Calculated properties

tetragonal BaCu<sub>2</sub>As<sub>2</sub> (I4/mmm, no. 139) / HSEsol / ΔH<sub>f</sub>: -0.64 eV/atom
tetragonal PbAu<sub>2</sub>SeS (P4<sub>1</sub>, no. 76) / r2SCAN+rVV10 / ΔH<sub>f</sub>: -0.26 eV/atom
tetragonal CuAgZn<sub>2</sub> (I4/mmm, no. 139) / r2SCAN / net magnetization: 0.00 μ_B/atom
TaI3Br (C2) / DD-r2SCANH with spin-orbit coupling / calculated band-gap energy: 1.76 eV
orthorhombic K<sub>2</sub>TiP<sub>2</sub> (Ibam, no. 72), start: r²SCAN / GW (G₀W₀@r2SCAN) / calculated band-gap energy: 1.50 eV
triclinic K<sub>2</sub>B<sub>2</sub>O<sub>3</sub>S (P1, no. 1) / r2SCAN+rVV10 / ΔH<sub>f</sub>: -2.10 eV/atom
cubic LiCoNiSn (F-43m, no. 216) / r2SCAN / ΔH<sub>f</sub>: -0.10 eV/atom
rhombohedral AgSnSe<sub>2</sub> (R-3m, no. 166) / PBE / ρ<sub>calc</sub>: 6.77 g/cm^3 / decomposition energy (negative if stable): 1 meV per atom / atomization energy per atom: 3.02 eV/atom / Fermi-level density of states: 0.25 per eV per atom [expt.: AgSnSe2 (cubic, Fm-3m): density 6.98 g/cm³ (X-ray density)]
cubic UBi (Pm-3m, no. 221) / PBE / ρ<sub>calc</sub>: 13.18 g/cm^3 / decomposition energy (negative if stable): 98 meV per atom / atomization energy per atom: 4.30 eV/atom / Fermi-level density of states: 1.52 per eV per atom [expt.: UBi (sodium chloride structure, Fm-3m): density 11.52 g/cm³]
LuYIr8B8 (P-4m2, #115) / r2SCAN / ΔH<sub>f</sub>: -0.54 eV/atom
monoclinic (S<sub>4</sub>)(BBr<sub>4</sub>)<sub>2</sub> (C2/m, no. 12) / r2SCAN+D4 / ρ<sub>calc</sub>: 3.18 g/cm^3
GdTe2 (Pbcm) / r2SCAN / net magnetization: 0.00 μ_B/atom
K2BaOsO6 (P21/c) / PBE / ΔH<sub>f</sub>: -1.66 eV/atom
monoclinic Na<sub>2</sub>CoTcO<sub>4</sub> (P2/m, no. 10) / r2SCAN+U / ρ<sub>calc</sub>: 5.08 g/cm^3 / decomposition energy (negative if stable): -3 meV per atom
K2Ni2CoF9 (P4/nmm) / r2SCAN+U / maximum local moment m<sub>max</sub>: 3.06 Bohr magnetons / net magnetization: 0.00 T / lowest energy among non-FM spin configurations, referenced to FM: -110 meV per magnetic atom
HgTe (P2/c) / r2SCAN+rVV10 / ΔH<sub>f</sub>: -0.13 eV/atom [expt.: HgTe (F-43m): formation enthalpy -7.6 kcal/mol (298 K)]
monoclinic WMn<sub>2</sub>FeP<sub>4</sub> (Cc, no. 9) / r2SCAN / ρ<sub>calc</sub>: 7.33 g/cm^3 / decomposition energy (negative if stable): 79 meV per atom / atomization energy per atom: 4.51 eV/atom / Fermi-level density of states: 0.31 per eV per atom
cubic Na<sub>2</sub>O (Fm-3m, no. 225) / PBE / B<sub>0</sub>: 45 GPa [expt.: bulk modulus 55.6 GPa (synchrotron powder X-ray diffraction in a diamond anvil cell)]
hexagonal Gd<sub>2</sub>PdP<sub>2</sub> (P6<sub>3</sub>/mmc, no. 194) / r2SCAN (remark: the magnetic order is undecided) / maximum local moment m<sub>max</sub>: 7.03 Bohr magnetons / net magnetization: 1.57 T / absolute spin polarisation at the Fermi level: 54 % / lowest energy among non-FM spin configurations, referenced to FM: 2 meV per magnetic atom
tetragonal ErTiGe (P4/nmm, no. 129) / PBE (remark: 4f moments left out) / maximum local moment m<sub>max</sub>: 0.23 Bohr magnetons / net magnetization: 0.03 T / absolute spin polarisation at the Fermi level: 25 % / lowest energy among non-FM spin configurations, referenced to FM: 1 meV per magnetic atom [expt.: ordered moment 8.6 μB (for Er, give or take 0.2, at 2 K, by neutron diffraction, on a powder), saturation moment per atom 2.767 μB (polycrystal, in a saturating field, 2 K, magnetisation isotherm up to 7 T)]
orthorhombic NaY(CO<sub>3</sub>)<sub>2</sub> (Pmc2<sub>1</sub>, no. 26) / r2SCAN / net magnetization: 0.00 μ_B/atom
tetragonal BiZnO<sub>2</sub>Br (P4mm, no. 99) / optB86b-vdW / net magnetization: 0.00 μ_B/atom
triclinic Li<sub>2</sub>MoO<sub>4</sub> (P-1, no. 2) / PBEsol / net magnetization: 0.00 μ_B/atom
monoclinic Fe<sub>2</sub>SeS<sub>3</sub> (Pm, no. 6) / r2SCAN / net magnetization: 0.00 μ_B/atom
trigonal Na<sub>2</sub>PdC<sub>2</sub> (P-3m1, no. 164) / HSE06 / bulk modulus calculated with the HSE06 hybrid functional: 46 GPa / HSE06 shear modulus G: 21 GPa / modulus of elasticity (HSE06): 55 GPa
beta-ThNa2F6 / r2SCAN+rVV10 / ρ<sub>calc</sub>: 5.66 g/cm^3 / decomposition energy (negative if stable): -36 meV per atom / atomization energy per atom: 5.42 eV/atom
GdHgIn6 (Fm-3m, #225) / r2SCAN / volume: 25.5 Å³/atom
orthorhombic CrSbS<sub>3</sub> (Pnma, no. 62), transition: Curie / PBE linear response / linear-response Curie–Weiss temperature Θ<sub>CW</sub>: 154 K
Ta3ReS6 (P6_322, #182) / r2SCAN / shear modulus G: 76 GPa / modulus of elasticity in tension: 190 GPa
tetragonal LiSiBO<sub>4</sub> (I-4, no. 82) / r2SCAN+rVV10 / B<sub>0</sub>: 106 GPa
EuSc2O4 (Cmcm, #63), species: Ti / r2SCAN / energy given off on taking up solid Ti: 0 eV per Ti atom / relative mass increase Δm/m<sub>0</sub> for the first Ti uptake step: 0.0 %
Se8IBr (P1) / r2SCAN+rVV10 / net magnetization: 0.00 μ_B/atom